How well do first-principles methods describe alpha-Cs3Sb2Cl9 (P-3m1)?

### Lattice constant a
| source | value | notes |
|---|---|---|
| HSE06 | 7.787 Å | calculated |
| r²SCAN | 7.626 Å | calculated |
| PBE | 7.81 Å | calculated |
| measured | 7.633 Å | - |

### Band gap
| source | value | notes |
|---|---|---|
| HSE06 | 2.90 eV | calculated |
| DD-r²SCANH | 4.06 eV | calculated |
| LDA | 1.95 eV | calculated |
| MS-PBEl | 2.60 eV | calculated |
| G0W0 with spin-orbit coupling | 3.64 eV | calculated |
| HSE06@PBE | 3.09 eV | calculated |
| r²SCAN | 2.52 eV | calculated |
| r²SCAN+rVV10 | 2.44 eV | calculated |
| PBE | 2.40 eV | calculated |
| PBEsol | 2.17 eV | calculated |
| PBE+D4 | 2.33 eV | calculated |
| measured | 2.96 eV | optical gap, powder, absorption edge |
| measured | 3.09 eV | optical gap, powder |

### Lattice constant c
| source | value | notes |
|---|---|---|
| PBE | 9.494 Å | calculated |
| HSE06 | 9.387 Å | calculated |
| r²SCAN | 9.32 Å | calculated |
| measured | 9.345 Å | - |